Al2 Se1 Te1 [R3m, #160] by PBE+D3 → C13 10.36 GPa, C33 33.77 GPa, C44 8.30 GPa
Al1 Ga3 N4 [C2/m, #12], lattice parameters set to Sc3AlN4 values by r²SCAN → average nearest-neighbor distance 2.132 angstrom, mean distance d_avg of the 6 nearest atoms from the Ga site 2.221 angstrom
CaF2-type cobalt disilicide by LDA → cell parameter a 5.286 angstrom, volumetric mass density 5.177 g/cm^3, average nearest-neighbor distance 2.289 angstrom, shortest Co–neighbor distance in the first coordination shell 2.289 angstrom, distance from Co to its farthest first-shell neighbor 2.289 angstrom; vs expt.: a = 5.36 Å (fluorite, 298 K), density = 4.9 g/cm³ (cubic, 298 K)
Cs2Sn2Cl3I3 [Pmmm] by PET-OMAD-S+D3(BJ) (machine-learned potential) → volume per atom 38 Å³/atom
MgCu2-type ZrFe2 by GGA-PBEsol (remark: doubtful) → density of electronic states g(E) within roughly 0.2 eV on either side of the Fermi level 0.880 states/eV per atom
Mg1 O2 Zn1 [C2/m, #12] by GGA-PBEsol → calculated Eg^dir 2.331 eV; vs expt.: Mg1 O2 Zn1 (alloy, P63mc): band gap = 4.5 eV (film)
B-α cesium tin iodide, +0.8% uniaxial strain parallel to [001] by GGA-PBE → calculated Eg^dir 0.519 eV
Ge2 Nb1 Sb1 [R3m, #160], lattice parameters set to VGe2Sb values by r²SCAN → density of electronic states g(E) within roughly 0.2 eV on either side of the Fermi level 0.497 states/eV per atom, average electron speed at the Fermi level 3.670 10⁵ m/s
Mo1 Se8 W3 [Imm2, #44], (001) in-plane biaxial strain of -0.5% by PBE+D3(BJ) → hole effective mass mh* harmonically averaged over directions 0.853 m_0, E_strain 0.500 meV atom⁻¹, average in-plane stress (tensile positive) -0.722 GPa
As1 Cd1 Hg1 I1 [R3m, #160], (0001) in-plane biaxial strain of -2% by LDA → lattice strain Δd/d0 of the (0001) planes 1.357 %
Ge2 N4 Si1 [Cc, #9], +3.6% shear, axes [100] and [010] by HSE06@PBE → calculated E_gap 3.6 eV
Al1 As2 Ga1 [Cm, #8] by r²SCAN → calculated E_gap 1.6 eV
β-Li2SO4 [P21/c], -1.5% uniaxial strain along [010] by GGA-PBEsol → E_strain 0.439 meV atom⁻¹, uniaxial stress (tension positive) -0.764 GPa
Ge3 S2 Se1 [Immm, #71] by r²SCAN (remark: doubtful: it includes the strain energy of another functional's geometry) → formation energy -0.1 eV/atom
Ag2 Cu1 In1 [P3m1, #156], (0001) in-plane biaxial strain of +0.75% by GGA-PBEsol → calculated E_gap 0.0 eV
WMoS4 [P-6m2], -1.5% biaxial strain in the (0001) plane by HSE06@PBE → calculated Eg^dir 2.448 eV; vs expt.: unstrained Mo0.5W0.5S2 (alloy, P63/mmc): smallest direct gap = 1.86 eV (300 K, A exciton transition energy, exciton binding not added)
Li4Br3Cl [Pm-3m], +3.38% shear strain between [001] and [110] by HSE06@PBE → calculated E_gap 6.2 eV
C2 In2 Mn3 Re3 [P-4m2, #115] by PET-OMat-S (machine-learned potential) (remark: not the ground state) → arithmetic mean of the Voigt and Reuss shear moduli 75.74 GPa, VRH Young's modulus 193.7 GPa, energy per atom referenced to the P4mm atomic arrangement -20.09 meV atom⁻¹
YFe3 [R-3m] by LDA (remark: doubtful: the result may owe much to the strain of another method's geometry) → magnetization M 1.5 μ_B/atom; vs expt.: saturation moment per atom = 1.25 μB
Hf3 S8 Zr1 [Amm2, #38] by SevenNet-0 (machine-learned potential) → formation energy -1.4 eV/atom
Al2 Bi1 O6 Ti1 [R3, #146], lattice parameters set to TiBiFe2O6 values by HSEsol → magnetization M 0.1 μ_B/atom
Rb3CuO2 [R-3c], +1.5% shear strain between [0001] and [11-20] by GGA-PBE → average nearest-neighbor distance 2.362 angstrom, shortest Cu–neighbor distance in the first coordination shell 1.820 angstrom, distance from Cu to its farthest first-shell neighbor 1.820 angstrom
Be3 Cd1 O4 [I-42m, #121], lattice parameters set to Be3MgO4 values by GGA-PBE (remark: doubtful) → hole effective mass mh* harmonically averaged over directions 1.108 m_0
β-H2CoO2 by HSE06 → magnetization M 0.6 μ_B/atom
Ge1 Mg2 O6 Zr1 [R3, #146] by AM05 (remark: doubtful) → hole effective mass mh* harmonically averaged over directions 4.367 m_0
Al1 Ga1 In3 N5 [Cm, #8] by GGA-PBEsol → calculated Eg^dir 0.403 eV
lithium metaphosphate (LiPO3) [R3m, #160] by PBE+D3 → minimum optical phonon frequency ω_min at the Γ point (imaginary modes negative) -67.48 1/cm
As1 Hg1 P1 Zn2 [P4mm, #99] by LDA → density of electronic states g(E) within roughly 0.2 eV on either side of the Fermi level 0.425 states/eV per atom
Nb1 O10 Ta1 V2 [Pm, #6], (100) in-plane biaxial strain of -2.4% by GGA-PBEsol → volume per atom 13 Å³/atom
L10 NiCu, (001) in-plane biaxial strain of -1.6% by r²SCAN → average electron speed at the Fermi level 3.388 10⁵ m/s, E_strain 3.304 meV atom⁻¹, average in-plane stress (tensile positive) -3.492 GPa
Ag1 Cu1 Ti2 [P4mm, #99] by GGA-PBEsol → density of electronic states g(E) within roughly 0.2 eV on either side of the Fermi level 0.576 states/eV per atom, average electron speed at the Fermi level 3.867 10⁵ m/s
La4FeCuO8 [Cmmm], -0.8% biaxial strain in the (010) plane by GGA-PBEsol → cell parameter a 5.571 angstrom, lattice parameter b 12.58 angstrom, unit cell dimension c 5.572 angstrom, volumetric mass density 6.827 g/cm^3, average nearest-neighbor distance 2.157 angstrom, shortest Fe–neighbor distance in the first coordination shell 1.874 angstrom